Computed values

ZrSnSe4 [P-3m1], at the lattice parameters of ZrSnS4 / r2SCAN+D3(BJ) / calculated bandgap energy: 0.15 eV
TaNbAsP [Imm2], at a pressure of 7.5 GPa / DFT-LDA / calculated bandgap energy: 0.00 eV
rutile titanium dioxide [P42/mnm], at the lattice parameters of MoO2 / DFT-LDA / calculated bandgap energy: 1.53 eV [experiment: unstrained TiO2 (rutile, P42/mnm): band gap = 3.06 eV (direct)]
BaSrHf2O6 [Cmmm] / HSE06@PBE / calculated bandgap energy: 5.38 eV
InGa2AlSb4 [Cm], [100] axis strained uniaxially by +1.5% / PBE+D3(BJ) / calculated bandgap energy: 0.00 eV
La2Sn2O7 [Fd-3m], -4.5% biaxial strain in the (001) plane / PBE0@PBE / calculated bandgap energy: 5.33 eV [experiment: unstrained La2Sn2O7 (pyrochlore, Fd-3m): band gap = 4.3 eV]
AuInBr4 [C2/m] / DFT-LDA / calculated bandgap energy: 0.30 eV
KNaH2S2 [Pm] / GGA-PBE / calculated bandgap energy: 2.89 eV
BAs, sheet / GLLB-SC / calculated bandgap energy: 1.36 eV
hexagonal diamond Si [P63/mmc] / HSE06@PBE / calculated bandgap energy: 0.97 eV [experiment: band gap = 1.2 eV (4-layer polytype, optical transmission)]
BVO4 [I-4] / RPBE / calculated bandgap energy: 2.92 eV
TiSiO4 [P-6m2], +1% uniaxial strain along [1-100] / HSEsol / calculated bandgap energy: 5.75 eV
HfSeTe, freestanding sheet, both in-plane lattice constants changed by +4.8% / HSE03 / calculated bandgap energy: 0.89 eV
KYPt2As2 [Pmm2] / r²SCAN / calculated bandgap energy: 0.00 eV
AgAl3 [Cmmm], +1.6% uniaxial strain along [010], other dimensions held / GGA-PBE / calculated bandgap energy: 0.00 eV
YSc2GaN4 [C2/m] / PBE0 / calculated bandgap energy: 2.30 eV
tetragonal perovskite SrTaNO2, +4.5% (100) biaxial strain / HSE06+D3(BJ) / calculated bandgap energy: 1.85 eV [experiment: unstrained SrTaNO2 (I4/mcm): optical gap = 2.1 eV (powder, diffuse reflectance onset)]
KAlMo2O8 (potassium aluminum molybdate) [P-3m1], at a pressure of 1.5 GPa / HSE06@PBE / calculated bandgap energy: 5.75 eV
HfWN2 [P-6m2], [0001] axis strained uniaxially by +2.4% / LDA (VWN) / calculated bandgap energy: 0.00 eV
Zn4GeSiO8 [I-4] / HSE06@PBE / calculated bandgap energy: 4.28 eV
Ga2SbAs [P-4m2], under +1.12% shear between [100] and [001] / HSE06@PBE / calculated bandgap energy: 0.87 eV [experiment: unstrained GaAs0.5Sb0.5 (alloy, F-43m): band gap = 0.81 eV]
RbNbO3 (rubidium niobate) [Amm2], at the lattice parameters of KNbO3 / GW (G₀W₀@PBEsol) / calculated bandgap energy: 3.42 eV
PbCdTe2 [R-3m], [0001] axis strained uniaxially by -1.2% / GGA-PBE / calculated bandgap energy: 0.00 eV
Ga8TeSe7 [P3m1], [11-20] axis strained uniaxially by +1% / HSE06@PBE / calculated bandgap energy: 1.13 eV